Benchmark for C4H8N2O2S (P-1)

Volume
- calculated, rVV10: 9.29 Å³/atom
- calculated, r²SCAN+D3(BJ): 9.267 Å³/atom
- calculated, r²SCAN+rVV10: 9.13 Å³/atom
- calculated, HSE06+D3: 9.522 Å³/atom
- calculated, r²SCAN+D4: 9.36 Å³/atom
- measured: 9.64 Å³/atom (173 K, diffraction)